Calculated properties

crystal, space group, system, theory, result, observed
Ni₂Fe₂Mn, #123, "ε_[001] = -2.25%, uniaxial", MEAM (force field), energy difference ΔE with respect to the unstrained lattice 3.158 meV/atom; σ_uniaxial (tensile > 0) -3.747 GPa, -
AlGa₅P₆, #8, -, HSE06@PBE, theoretical Eg (direct) 2.428 eV, -
Pd₄SiGe₃, #11, at p = 9 GPa, DFT (r2SCAN), mean atomic volume 14.9 Å^3/atom, -
NbTaC₂, #174, -, r2SCAN+rVV10+SOC, formation energy from the elements -0.19 eV per atom, -
Ga₄In₄S₃Se₅, #156, -, RPBE+D3, electron effective mass 0.14 mₑ, -
titanium orthosilicate (TiSiO₄), #65, -1.5% (010) biaxial strain, PET-OMat-S (machine-learned potential), min. optical phonon freq. at Γ (imag. as negative) 146.4 cm⁻¹, -
rutile germanium oxide, -, -3% (001) biaxial strain, DFT (PBE), mean atomic volume 9.4 Å^3/atom, unstrained GeO2 (P42/mnm): volume 9.20 Å³/atom (diffraction)
Zn₃CdO₄, #156, -, DFT (PBEsol), formation energy from the elements -1.34 eV per atom, -
Cu₄RbTe₃, #123, +4.5% (001) biaxial strain, DFT (PBEsol), DOS near EF (about ±0.2 eV) 0.349 states/eV per atom; energy difference ΔE with respect to the unstrained lattice 6.533 meV/atom; average in-plane stress (tensile positive) 0.968 GPa, -
HfSSe, #156, -, PBE+D3(BJ), theoretical band gap 0.55 eV, -
NbLaPb₂O₆, #25, "uniaxial ε_[001] = -3%, ε⊥ = 0", DFT (PBEsol), theoretical band gap 1.71 eV, -
Ga₂S₂Te, #109, +1.2% (001) biaxial strain, DFT (PBEsol), cell parameter a 7.141 Å; unit cell dimension c 10.03 Å; theoretical density 4.303 g/cm^3; mean NN distance 2.347 Å; d_min(Ga–first shell) 2.291 Å; largest Ga–ligand distance in the first coordination shell 2.569 Å, -
caesium sulphide (Cs₂S), -, two-dimensional crystal, DFT (PBEsol), E_vac − E_CBM 0.90 eV, -
Ba2NF, P-3m1, +3% biaxial strain in the (0001) plane, DFT (PBE), min. optical phonon freq. at Γ (imag. as negative) 56.12 cm⁻¹; ⟨ε∞⟩ 5.747; direction-averaged n(0) 2.397, -
HfTiZr2O8, I-42m, +2.25% biaxial strain in the (001) plane, DFT (PBEsol), total (electronic + ionic) dielectric constant 46.9, -
dihafnium nitride (Hf₂N), #136, +0.75% (001) biaxial strain, DFT (PBEsol), DOS near EF (about ±0.2 eV) 0.414 states/eV per atom; average in-plane stress (tensile positive) 3.219 GPa, -
moissanite-6H (carborundum), -, P63mc symmetry prior to optimization, rev-vdW-DF2, theoretical band gap 2.05 eV, "band gap 3.02 eV (6H, 0 K, indirect)"
magnesium difluoride (MgF₂), #60, -, DFT (PBEsol), K0 95 GPa, bulk modulus 69 GPa (α-PbO2 type)
Zn₅CdS₅Se, #156, -1.6% (101̄0) biaxial strain, PET-OMat-S (machine-learned potential), mean atomic volume 21.3 Å^3/atom, -
Ga₄TeSeS₂, #156, -, PBE+D3(BJ), G_VRH 19.66 GPa; modulus of elasticity (Hill average) 48.89 GPa; elastic stiffness coefficient c11 92.55 GPa; elastic stiffness coefficient c12 24.18 GPa; elastic stiffness coefficient c13 11.21 GPa, -
In₆PAs₅, #156, -, DFT (PBE), theoretical density 5.204 g/cm^3; mean NN distance 2.653 Å; cell parameter a 4.339 Å; unit cell dimension c 21.41 Å; average In-site bond length (4 nearest neighbors) 2.664 Å, -
FeRuAl₂O₆, #146, +0.75% (0001) biaxial strain, PET-OMat-S (machine-learned potential), energy difference ΔE with respect to the unstrained lattice 1.309 meV/atom; average in-plane stress (tensile positive) 2.829 GPa, -
PbSi₅N₈, #166, -, GFN1-xTB (tight binding), mean atomic volume 9.8 Å^3/atom, -
Co₂Fe₃V₃, #115, -0.5% (001) biaxial strain, MACE-MPA-0 (machine-learned potential), mean atomic volume 11.9 Å^3/atom, -